{"formula": "α-ZrNI", "sg": "Pmmn", "case": "sheet, 2 layers", "xc": "r2SCAN+D3(BJ)", "calculated Eg (direct) [eV]": 1.717}
{"formula": "rhombohedral PbSnO2 (11-20)", "sg": "R3m", "case": "d_slab = 3.8 Å", "xc": "LDA", "calculated Eg (direct) [eV]": 2.150}
{"formula": "orthorhombic GeSiO4 (010)", "sg": "Cmmm", "case": "d_slab = 6.2 Å", "xc": "PBE0@PBE", "calculated Eg (direct) [eV]": 4.974}
{"formula": "wurtzite GaSb", "sg": "P63mc", "case": "(10-10) surface, 3.7 Å film", "experimental value": "GaSb (P63mc): band gap = 0.84 eV (nanostructure, monochromated valence EELS onset)", "xc": "HSE06@PBE", "calculated Eg (direct) [eV]": 2.202}
{"formula": "orthorhombic GeSc2SeTe3 (100)", "sg": "Imm2", "case": "d_slab = 8.6 Å", "xc": "HSE06", "calculated Eg (direct) [eV]": 1.037}
{"formula": "YSc2N3", "sg": "Cmcm", "case": "(001) surface, 11.7 Å film", "xc": "r2SCAN", "calculated Eg (direct) [eV]": 0.535}
{"formula": "ZrSSe", "sg": "R3m", "case": "sheet, 3 layers", "xc": "PBE+D3(BJ)", "calculated Eg (direct) [eV]": 0.743}
{"formula": "gallite (copper gallium disulfide)", "case": "(110)-oriented surface, d_slab = 3.8 Å", "experimental value": "bulk CuGaS2 (I-42d): band gap = 2.43 eV", "xc": "PBE", "calculated Eg (direct) [eV]": 2.090}
{"formula": "monoclinic GeBiSbTe4", "sg": "P2/m", "case": "2D form, 1-layer-thick film", "experimental value": "bulk GeBiSbTe4 (trigonal, R-3m): band gap = 0.2 eV", "xc": "rev-vdW-DF2", "calculated Eg (direct) [eV]": 0.976}
{"formula": "β-InSe", "sg": "P63/mmc", "experimental value": "band gap = 1.27 eV (300 K, optical absorption)", "xc": "HSE06@PBE", "calculated Eg (direct) [eV]": 0.983}
{"formula": "rhombohedral NaHFCl (11-20)", "sg": "R3m", "case": "d_slab = 4.1 Å", "xc": "PBE0@PBE", "calculated Eg (direct) [eV]": 7.440}
{"formula": "GaNbO4", "sg": "I-4m2", "case": "(100) surface, 7.6 Å film", "xc": "BLYP", "calculated Eg (direct) [eV]": 3.134}
{"formula": "hexagonal TiGe (0001)", "sg": "P63/mmc", "case": "d_slab = 7.6 Å", "xc": "PBEsol", "remark": "doubtful: the gap is so narrow that the bands may be crossed or inverted", "calculated Eg (direct) [eV]": 0.417}
{"formula": "NaNCO", "sg": "R3m", "case": "(11-20) surface, 5.2 Å film", "xc": "HSE06@PBE", "calculated Eg (direct) [eV]": 5.694}
{"formula": "beta-germanium(IV) nitride (0001)", "sg": "P63/m", "case": "d_slab = 4.7 Å", "xc": "HSE06@PBE", "calculated Eg (direct) [eV]": 1.365}
{"formula": "calcium fluoride (CaF2)", "case": "(010)-oriented film, thickness ~7 Å, Br replacing the outermost F atoms", "xc": "HSEsol", "calculated Eg (direct) [eV]": 6.520}
{"formula": "trigonal In2CS (11-20)", "sg": "P3m1", "case": "d_slab = 7.6 Å", "xc": "HSE06", "calculated Eg (direct) [eV]": 1.235}
{"formula": "monoclinic Sb4S3Se3", "sg": "P2/m", "case": "2D form, 3 layers thick", "experimental value": "Sb4S3Se3 (alloy, Pnma): band gap = 1.33 eV (nanostructure, optical absorption)", "xc": "HSE06@PBE", "calculated Eg (direct) [eV]": 0.513}
{"formula": "monoclinic W2S3Se", "sg": "Cm", "case": "2D form, 2 layers thick", "xc": "HSE06", "calculated Eg (direct) [eV]": 2.097}
{"formula": "trigonal Sn2Si3C4Ge (11-20)", "sg": "P3m1", "case": "d_slab = 3.4 Å", "xc": "r2SCAN", "calculated Eg (direct) [eV]": 1.067}
{"formula": "monoclinic SnSSe", "sg": "C2/m", "case": "2D form, 2 layers thick", "xc": "HSE06@PBE", "calculated Eg (direct) [eV]": 1.509}
{"formula": "monoclinic LiSrSbS3 (010)", "sg": "P21/c", "case": "d_slab = 12.4 Å", "xc": "HSE06@PBE", "calculated Eg (direct) [eV]": 2.027}
{"formula": "In3Ga3Se2Te4", "sg": "Cm", "xc": "r2SCAN+D3(BJ)", "calculated Eg (direct) [eV]": 0.897}
{"formula": "KBiS2", "sg": "R-3m", "experimental value": "KBiS2 (alloy, Fm-3m): band gap = 1.23 eV (diffuse reflectance)", "xc": "PBEsol", "calculated Eg (direct) [eV]": 1.665}